Calculated properties

* CuAu-ordered GaInP2: PBEsol (remark: doubtful) average electronic part of the relative permittivity 11.32, mean long-wavelength refractive index 3.364
* SnGe2N4 [R3m, rhombohedral]: LDA (remark: doubtful) harmonic mean of the directional hole effective masses 0.867 mₑ
* Ga5AlP5As [Cm, monoclinic], ε_biax = +1% in the (001) plane: MACE-MPA-0 (machine-learned potential) E_strained − E_unstrained 1.630 meV per atom, half-trace of the in-plane stress tensor (compression negative) 1.196 GPa
* TiGe2 [Cmcm]: PBE ρ 6.522 g/cm3, mean NN distance 2.632 Å, a 3.694 Å, cell length b 14.33 Å, unit cell dimension c 3.714 Å, closest interatomic contact involving titanium 2.688 Å [measured: TiGe2 (TiSi2 type, Fddd): density = 6.69 g/cm³ (X-ray)]
* AlInN2 [R-3m, rhombohedral], uniaxially strained by +2.25% along [0001], zero transverse strain: PET-OMat-S (machine-learned potential) E_strained − E_unstrained 7.204 meV per atom, applied uniaxial stress (σ > 0 for tension) 9.648 GPa
* PtAg3 [Pm-3m, cubic]: PBE average volume per atom 17.1 A^3/atom
* Cu2In2S3Se [C2, monoclinic]: mBJ electron effective mass 0.14 mₑ
* dhcp gold: PET-OMat-S (machine-learned potential) average volume per atom 18.0 A^3/atom [measured: Au (Fm-3m): volume = 16.96 Å³/atom (diffraction)]
* Nb (niobium): PET-OMat-S (machine-learned potential) average volume per atom 18.3 A^3/atom [measured: volume = 18.07 Å³/atom (diffraction)]
* Ga4Al2N5P [P3m1, trigonal], ε_biax = +1.2% in the (0001) plane: PET-OMAD-S (machine-learned potential) average volume per atom 12.4 A^3/atom
* GaP (gallium phosphide): GFN1-xTB (tight binding) (remark: without LO-TO splitting) maximum zone-center phonon frequency (no LO-TO splitting) 300 cm-1 [measured: highest zone-centre phonon = 365 cm⁻¹ (zincblende, quoted experimental phonon frequency)]
* CuInO2 (copper indium oxide) [P3m1, trigonal], ε_biax = -2.25% in the (0001) plane: MACE-MPA-0 (machine-learned potential) E_strained − E_unstrained 9.213 meV per atom, half-trace of the in-plane stress tensor (compression negative) -4.608 GPa